Simulation summary

We ran r2SCAN+rVV10 on Na₅(IO₃)₄F·2H₂O (I4) and found that its shear modulus G is 13 GPa and its modulus of elasticity in tension is 32 GPa.
When Cs8ZnIn10 (P4/nnc) is calculated with r²SCAN, the shear modulus G is 7 GPa and the modulus of elasticity in tension is 17 GPa.
We ran r²SCAN on Mg4Zr12C3N13 (R-3m) and found that its shear modulus G is 178 GPa and its modulus of elasticity in tension is 427 GPa.
When As1 B2 O6 Rb1 (Pna2₁) is calculated with r²SCAN, the shear modulus G is 29 GPa and the modulus of elasticity in tension is 65 GPa.
When Al1 Li1 N4 Si1 W1 (R3m) is calculated with r²SCAN, the shear modulus G is 119 GPa and the modulus of elasticity in tension is 295 GPa.
We ran r2SCAN+D4 on Br1 Sb1 Te1 (Pnma) and found that its shear modulus G is 6 GPa and its modulus of elasticity in tension is 16 GPa.
When Fr₂ZrO₃ (francium zirconium oxide) (Cmce) is calculated with PBEsol, the shear modulus G is 11 GPa and the modulus of elasticity in tension is 29 GPa.
We ran r2SCAN+U on Nb3 Ni4 O24 Sb4 Ta1 (P2) and found that its shear modulus G is 91 GPa and its modulus of elasticity in tension is 237 GPa.
We ran r²SCAN on S1 Sc2 Si1 (Cmcm) and found that its shear modulus G is 71 GPa and its modulus of elasticity in tension is 173 GPa.
We ran r²SCAN on the Na-Hg compound NaHg₅ (P6/mmm) and found that its shear modulus G is 3 GPa and its modulus of elasticity in tension is 8 GPa.
We ran PBEsol on dihafnium nitride (P-3m1) and found that its shear modulus G is 93 GPa and its modulus of elasticity in tension is 238 GPa.
We ran r²SCAN on ErPt2 (Fd-3m) and found that its shear modulus G is 82 GPa and its modulus of elasticity in tension is 214 GPa.
We ran r2SCAN+rVV10 on BNH2 (Pmma) and found that its shear modulus G is 21 GPa and its modulus of elasticity in tension is 53 GPa.
When Li2BaW2O8 (P21/c) is calculated with r²SCAN, the shear modulus G is 11 GPa and the modulus of elasticity in tension is 28 GPa.
We ran r2SCAN+rVV10 on Rb₁₆Th₈Se₂₅ (rubidium thorium selenide) (P1) and found that its shear modulus G is 14 GPa and its modulus of elasticity in tension is 37 GPa.
We ran r²SCAN on MgCrIrS₄ (magnesium chromium iridium sulfide) (Imma) and found that its shear modulus G is 37 GPa and its modulus of elasticity in tension is 100 GPa.
When Na2NiBeGa4As3 (R3m) is calculated with PBEsol, the shear modulus G is 33 GPa and the modulus of elasticity in tension is 82 GPa.
We ran r²SCAN on Ca4Mn4Sn3Sb (P4mm) and found that its shear modulus G is 32 GPa and its modulus of elasticity in tension is 79 GPa.
When Mg₂Be₂Al₂Te₇ (magnesium beryllium aluminum telluride) (C2) is calculated with r²SCAN, the shear modulus G is 21 GPa and the modulus of elasticity in tension is 53 GPa.
When the Sc-Co-In compound ScCo₂In (Fm-3m) is calculated with r²SCAN, the shear modulus G is 75 GPa and the modulus of elasticity in tension is 181 GPa.
When Mg₂Ti₈N₁₁ (magnesium titanium nitride) (P-1) is calculated with r²SCAN, the shear modulus G is 183 GPa and the modulus of elasticity in tension is 440 GPa.
When CuNbO₃ (copper niobium oxide) (R3c) is calculated with r2SCAN+U, the shear modulus G is 41.6 GPa and the modulus of elasticity in tension is 115 GPa.
When Al₂VS₄ (aluminum vanadium sulfide) (P-3m1) is calculated with r2SCAN+rVV10, the shear modulus G is 24 GPa and the modulus of elasticity in tension is 60 GPa.
We ran r²SCAN on Cd1 In1 P1 Se1 (R3m) and found that its shear modulus G is 24 GPa and its modulus of elasticity in tension is 64 GPa.
We ran r²SCAN on Mg₄Al₂Te₇ (magnesium aluminum telluride) (Cc) and found that its shear modulus G is 14 GPa and its modulus of elasticity in tension is 37 GPa.
When Br2 Cl4 Cs2 Sn1 (I4/mmm) is calculated with r²SCAN, the shear modulus G is 6 GPa and the modulus of elasticity in tension is 16 GPa.
When Sr₂LaO₃ (strontium lanthanum oxide) (Immm) is calculated with r²SCAN, the shear modulus G is 60 GPa and the modulus of elasticity in tension is 152 GPa.
We ran r²SCAN on vanadium(V) oxide (P4/n) and found that its shear modulus G is 31 GPa and its modulus of elasticity in tension is 69 GPa.
We ran r²SCAN on As2 Be1 Ge1 (I-42d) and found that its shear modulus G is 58 GPa and its modulus of elasticity in tension is 140 GPa.
When cubic SrVO₃ is calculated with r²SCAN, the shear modulus G is 114 GPa and the modulus of elasticity in tension is 287 GPa. Measurements on it find a shear modulus of 90 GPa and a Young's modulus of 224 GPa.
When tungsten monoboride (Cmcm) is calculated with PBEsol, the shear modulus G is 166 GPa and the modulus of elasticity in tension is 431 GPa. As measured, WB (β, orthorhombic Bf CrB-type, Cmcm) has a Young's modulus of 608 GPa.
We ran r2SCAN+rVV10 on the Dy-Ni-Al compound DyNiAl₂ (Cmcm) and found that its shear modulus G is 64 GPa and its modulus of elasticity in tension is 159 GPa.